Recoil-free γ-ray resonance absorption by iridium-193 in orthorhombic Ti₂IrGa in Cmmm was studied in r²SCAN, where its Ir isomer shift relative to Ir metal equals 1.25 mm/s. orthorhombic Y₂Co₂Ga in Immm was studied in r²SCAN, where its PDOS(E_F) of yttrium 4d orbitals per eV per atom of Y equals 0.33, its PDOS(E_F) of cobalt 3d orbitals per eV per atom of Co equals 0.27, its PDOS(E_F) of gallium 4s orbitals per eV per atom of Ga equals 0.014 and its PDOS(E_F) of gallium 4p orbitals per eV per atom of Ga equals 0.33. Within r²SCAN, MnCu2Au6 in C2/m is found to have an abs(C_Q) for Cu of 4.26 MHz and a highest-frequency Cu NQR line of 2.25 MHz. Within r²SCAN, NASICON Na₄Zr₂Si₃O₁₂ is found to have a volume per atom of 12.9 Å^3/atom. Measurements on it find a volume of 12.87 Å³/atom (diffraction). Within r²SCAN, tetragonal LiZnPdF₆ in P4₂nm is found to have an energy above the convex hull of 26 meV atom⁻¹, a cohesive energy of the solid of 3.60 eV/atom and a calculated density of 4.75 g cm⁻³. Within r2SCAN+rVV10, monoclinic CsSbSe₂ in P2₁/c is found to have a mean Bader effective charge Q_B of Cs of 0.80 e, a mean Bader effective charge Q_B of Sb of 0.90 e and a mean Bader effective charge Q_B of Se of -0.85 e. monoclinic Tl₃La₂NdSe₆ in C2/m was studied in r2SCAN+rVV10 shifted to the HSE06 gap (remark: 4f levels left out), where its calculated onset energy in excess of the band gap E_g equals 0.98 eV, its direct absorption onset at α = 10 μm⁻¹ equals 3.61 eV, its α_direct at λ = 589 nm equals 0.00 per μm and its theoretical maximum power conversion efficiency of a 0.5 μm thick solar cell from direct absorption equals 3.6 %. Within r²SCAN, monoclinic Na₂Pu₂O₇ in C2/m is found to have a J_s of 0.30 T. Within r²SCAN, Y2ThSi4 in Immm is found to have a formation enthalpy of -0.80 eV/atom. cubic La₄AuIn₁₂ in Im3̄m was studied in r²SCAN, where its volume per atom equals 26.4 Å^3/atom. Within r²SCAN, Cr3Ir7 in C2/m is found to have a plasma frequency ω_p of 3.84 eV, an rms electron group velocity at E_F of 3.46 ×10⁵ m/s, a ρ_0 × λ of 12.9 ×10⁻¹⁶ Ω m², a ħω_p,min of 2.86 eV, a largest principal value of ω_p of 4.50 eV and a ρλ product along the best axis of 9.84 ×10⁻¹⁶ Ω m². Within r²SCAN, hexagonal Hf₄InAlN₂ in P6̄m2 is found to have a ħω_p (intraband, unscreened) of 3.94 eV, a minimum unscreened plasma energy over polarizations of 2.77 eV, a first (lowest) plasmon energy of 14.75 eV, a total solar absorptance of an opaque surface of 46 %, a T_vis of a 10 nm film of 23 % and a width of the photon-energy range with hyperbolic dispersion of 0.00 eV.